Calculated properties

We ran PBE+D3(BJ) on BiAu in P4/mmm, No. 123 and found that its density ρ is 14.56 g cm⁻³, its mean nearest-neighbour (NN) spacing is 3.110 Å, its a-axis lattice constant is 3.611 Å, its unit-cell parameter c is 3.550 Å and its average Au-site bond length (8 nearest neighbors) is 3.110 Å.
When PtMo in P4/mmm, No. 123 is calculated with PBEsol, the electronic DOS in a window of about ±0.2 eV centered on the Fermi energy is 0.876 states/eV per atom and the mean Fermi velocity ⟨vF⟩ is 4.503 10⁵ m/s.
We ran r2SCAN on TiZr2Ta5Si4 in Cmm2 and found that its density ρ is 10.35 g cm⁻³, its mean nearest-neighbour (NN) spacing is 2.631 Å, its a-axis lattice constant is 5.104 Å, its unit-cell parameter b is 8.954 Å, its unit-cell parameter c is 8.758 Å and its average Ti-site bond length (15 nearest neighbors) is 3.053 Å.
We ran EAM (force field) on AgCuAl in P3m1 and found that its elastic stiffness coefficient c44 is 32.80 GPa, its Poisson's ratio from the Hill-averaged bulk and shear moduli is 0.360, its isotropic aggregate VP is 4.874 km s⁻¹, its S-wave velocity of the polycrystalline material is 2.282 km s⁻¹ and its θD from the mean sound velocity is 307.6 K.
When TiMnO2Br2 in Pmm2, No. 25 (+1% uniaxial strain parallel to [100]) is calculated with LDA, the mean atomic volume is 17.6 A^3/atom.
We ran PET-OMat-S+D3(BJ) (machine-learned potential) on Ga3InTeSe3 in P3m1, No. 156 (+1% uniaxial strain parallel to [11-20]) and found that its strain-induced change in total energy is 0.460 meV per atom and its uniaxial stress (tension positive) is 0.573 GPa.
When zinc-blende HgSe in F-43m is calculated with SCAN, the mean atomic volume is 29.1 A^3/atom. As measured, it has a volume of 27.98 Å³/atom (diffraction).
We ran PBE on Cu2La in P6/mmm, No. 191 and found that its electronic DOS in a window of about ±0.2 eV centered on the Fermi energy is 0.609 states/eV per atom and its mean Fermi velocity ⟨vF⟩ is 5.429 10⁵ m/s.
When Cd2AsCl in R-3m, No. 166 is calculated with r2SCAN, the electronic DOS in a window of about ±0.2 eV centered on the Fermi energy is 0.178 states/eV per atom and the mean Fermi velocity ⟨vF⟩ is 5.154 10⁵ m/s.
When Ga4Al2P3Sb3 in P-4m2 (+2.4% uniaxial strain along [110]) is calculated with WC (remark: doubtful: the gap is so narrow that the bands may be crossed or inverted), the computed lowest direct bandgap is 0.095 eV.
We ran PBE on VKSe2 in R3m, No. 160 and found that its mean atomic volume is 24.5 A^3/atom.
We ran vdW-DF-cx on Cd3ZnO4 in Pmm2 (remark: doubtful) and found that its electronic DOS in a window of about ±0.2 eV centered on the Fermi energy is 0.024 states/eV per atom.
When Mg4SnSiO8 in P3m1 (+1.5% uniaxial strain along [0001], other dimensions held) is calculated with MACE-MPA-0 (machine-learned potential), the strain-induced change in total energy is 2.215 meV per atom and the uniaxial stress (tension positive) is 4.004 GPa.
We ran HSE06@PBE on AlInO3 in Imma, No. 74 (biaxially strained by -1% in the (010) plane) and found that its computed E_gap is 3.28 eV.
When ZrHf2CN2 in C2, No. 5 (C2 configuration) is calculated with PBE, the computed E_gap is 0.00 eV.
When Cd2MgSe3 in P21, No. 4 is calculated with PBEsol (remark: doubtful: it relaxed to a cell whose proportions differ from the given one's by over 8%), the mean atomic volume is 27.5 A^3/atom.
We ran MACE-MPA-0 (machine-learned potential) on CaAl2Si2-type BaMg2As2 in P-3m1 and found that its elastic stiffness coefficient c44 is 37.22 GPa, its Poisson's ratio from the Hill-averaged bulk and shear moduli is 0.243, its isotropic aggregate VP is 4.788 km s⁻¹, its S-wave velocity of the polycrystalline material is 2.789 km s⁻¹ and its θD from the mean sound velocity is 305.5 K.
When NaH in Fm-3m (-2.4% uniaxial strain along [001]) is calculated with PET-OMat-S (machine-learned potential), the strain-induced change in total energy is 1.058 meV per atom and the uniaxial stress (tension positive) is -1.046 GPa.
We ran r2SCAN on ordered Ta0.2Nb0.8N in Amm2, No. 38 (+2.25% biaxial strain parallel to (001), zero out-of-plane strain) and found that its mean nearest-neighbour (NN) spacing is 2.251 Å, its min. N–1NN distance is 2.229 Å and its first-shell N bond distance (max.) is 2.281 Å.
We ran r2SCAN on MnCsF5 in Pmc21, No. 26 and found that its magnetic moment per atom is 0.43 μ_B/atom.
When strontium tin oxide in Pm-3m, No. 221 (at the lattice parameters of SrTiO3) is calculated with HSE06, the computed E_gap is 4.50 eV. In experiments on SrSnO3 (Pnma), the optical gap is 3.88 eV (298 K, direct allowed, undoped sample, UV-visible absorption).
When Bi2FeMnCa in I-4m2, No. 119 is calculated with PET-OMat-S (machine-learned potential), the Hill-averaged shear modulus GH is 15.93 GPa, the Hill-averaged Young's modulus is 42.63 GPa, the elastic stiffness coefficient c11 is 52.86 GPa, the elastic stiffness coefficient c12 is 40.50 GPa, the elastic stiffness coefficient c13 is 35.53 GPa and the elastic stiffness coefficient c33 is 67.67 GPa.
When Bi2Na3 in C2/c, No. 15 is calculated with LDA, the mean atomic volume is 28.4 A^3/atom.
When ordered Mg0.25Zn0.75Se in Pmm2, No. 25 is calculated with MACE-MPA-0 (machine-learned potential) (remark: without LO-TO splitting), the highest phonon wavenumber at q = 0 (without LO–TO splitting) is 279 1/cm.
When HgPbS2 in I4/mcm, No. 140 is calculated with PBE, the formation energy per atom is -0.18 eV per atom.
When ordered Sn0.25Ge0.75 in P-4m2, No. 115 (biaxially strained by -1% in the (100) plane) is calculated with LDA, the mean atomic volume is 24.2 A^3/atom.
When Ga2AgLi in Fm-3m, No. 225 (at the lattice parameters of LiPdGa2) is calculated with SevenNet-l3i5 (machine-learned potential) (remark: without LO-TO splitting), the highest phonon wavenumber at q = 0 (without LO–TO splitting) is 332 1/cm.
When bcc gold is calculated with PBEsol, the electronic DOS in a window of about ±0.2 eV centered on the Fermi energy is 0.284 states/eV per atom, the elastic stiffness coefficient c11 is 162.3 GPa, the elastic stiffness coefficient c12 is 172.9 GPa and the elastic stiffness coefficient c44 is 71.34 GPa.
When La3ScO6 in P3m1 (on the lattice of La3GdO6) is calculated with PBE0, the computed lowest direct bandgap is 5.874 eV.
When silicon(IV) oxide in C2/c, No. 15 (biaxially strained by -0.75% in the (001) plane) is calculated with Vashishta (force field), the strain-induced change in total energy is 0.334 meV per atom and the mean in-plane normal stress in the tension-positive convention is -0.519 GPa.
When MgSn3O4 in Pmm2 (at 4.5 GPa) is calculated with PBE+D3(BJ) (remark: doubtful: the gap is so narrow that the bands may be crossed or inverted), the computed lowest direct bandgap is 1.585 eV.
When Si3Sb4 in P63/m (+3% uniaxial strain along [1-100], other dimensions held) is calculated with PBEsol, the mean nearest-neighbour (NN) spacing is 2.635 Å, the min. Si–1NN distance is 2.611 Å and the first-shell Si bond distance (max.) is 2.685 Å.